Compound & Space group & Case & lab value & Theory & Remark & Result \\
\hline
GeBi3SbTe7 & P3m1 & - & - & HSE06@PBE & - & computed smallest direct gap 0.795 eV \\
Pb2BiTaO6 & P4/mmm & - & - & PBE & - & density 9.549 g/cm³; mean distance to the nearest neighbour 2.244 Å; lattice constant a 4.273 Å; lattice constant c 8.577 Å; mean distance from the Pb site to its 12 nearest neighbours 3.030 Å \\
Sr$_3$Ti$_2$SnO$_9$ & #123 & [001] axis strained uniaxially by -2.4% & - & rigid-ion Morse (force field) & - & volume 12 Å³ per atom \\
ScNbS$_4$ & #187 & - & - & r2SCAN+SOC & doubtful: it includes the strain energy of another functional's geometry & formation energy -1.2 eV per atom \\
4H-zinc sulfide & #186 & input structure: variant 1 in space group P63mc & band gap = 3.85 eV (4H) & PBE0 & - & computed smallest direct gap 4.206 eV \\
TaVN$_2$ & #25 & - & - & PBE & - & bulk modulus 321 GPa \\
Hf$_2$ZrTiS$_8$ & #111 & under an applied pressure of 7.5 GPa & - & LDA & - & computed smallest direct gap 0.447 eV \\
AuAlTeSe & P4/nmm & - & - & LDA & - & density of states within about 0.2 eV of the Fermi level 0.249 states/eV per atom \\
Ta$_3$Fe$_5$B$_2$ & #127 & - & - & PBE & - & volume 11 Å³ per atom \\
CoAuAl & #156 & - & - & PBE & - & computed band gap 0.0 eV \\
Co & Fm-3m & - & volume = 11.13 Å³/atom (291 K, diffraction) & rSCAN & - & volume 11 Å³ per atom \\
barium indium niobate (Ba$_2$InNbO$_6$) & #123 & under an applied pressure of 6 GPa & - & SevenNet-0 (machine-learned potential) & - & volume 14 Å³ per atom \\